Formula & Space group & Case & lab value & Functional & Remark & Result \\
\hline
MgCdZn2O4 & R3m & - & - & MACE-MPA-0 (machine-learned potential) & - & E$_{form}$ -1.73 eV atom⁻¹ \\
α-CF$_{4}$ & - & - & a = 8.435, b = 4.32, c = 8.48 Å (diffraction, on the paper's own axes) & HSE06+D3 & doubtful: two programs disagree under rev-vdW-DF2 & cell parameter a 8.525 angstrom; b-axis length 4.306 angstrom; unit-cell parameter c 8.382 angstrom \\
NbCo$_{6}$Ni$_{5}$ intermetallic & Cmmm & - & - & r²SCAN & - & magnetic moment per atom 1.09 μB per atom \\
orthorhombic GeS & Pnma & +5.4% shear strain between [010] and [001] & unstrained GeS (Pnma): refractive index 3.267 (at 589 nm) & HLE16 & - & strong optical absorption onset E$_{onset}$ at 10 μm⁻¹ 2.469 eV; optical reflectance for 589 nm light 31.71 %; RI at 589 nm 3.577; RI at 193 nm 1.580; extinction coefficient κ (λ = 193 nm) 2.580 \\
PuRhIn intermetallic & P$\bar{6}$2m & - & - & r²SCAN & not the ground state & average DOS within approximately ±0.2 eV of the Fermi level 0.981 states/eV per atom; spin polarization ratio near the Fermi energy 40.53 %; largest local spin magnetic moment μ$_{spin}$ 5.147 μ_B \\
Pt2ZnGe2 & P-3m1 & - & - & r²SCAN & - & cell volume per atom 16.8 A^3/atom \\
TaNiB & Cmcm & at 8 GPa & - & r2SCAN+rVV10 & - & cell volume per atom 10.6 A^3/atom \\
MgZrPd$_{2}$ intermetallic & P4/mmm & - & - & PET-MAD-S 1.6 (machine-learned potential) & - & arithmetic mean of the Voigt and Reuss shear moduli 24.93 GPa; polycrystalline Young's modulus (Hill) 68.12 GPa; energy difference ΔE with respect to the Fm$\bar{3}$m phase -0.67 meV atom⁻¹; Poisson's ratio (Voigt–Reuss–Hill average) 0.366 \\
Hf$_{4}$NbC$_{4}$ (hafnium niobium carbide) & I4/m & (001) in-plane biaxial strain of -1% & - & DFT-LDA & - & average DOS within approximately ±0.2 eV of the Fermi level 0.446 states/eV per atom \\
Fe$_{2}$Co$_{7}$Pt$_{3}$ intermetallic & Cm & (001) in-plane biaxial strain of -2% & - & HSE & doubtful: the cells may be in different spin or electronic states, so their differences needn't come from the stated change & average DOS within approximately ±0.4 eV of the Fermi level 0.339 states/eV per atom; spin polarization ratio near the Fermi energy -37.43 %; largest local spin magnetic moment μ$_{spin}$ 3.357 μ_B \\
YbGa2P2 & P-3m1 & - & - & GGA-PBEsol & - & average DOS within approximately ±0.2 eV of the Fermi level 0.367 states/eV per atom \\
MoP2 & C2/m & +1.2% uniaxial strain along [001] & - & r2SCAN+SOC & - & cell volume per atom 14.7 A^3/atom \\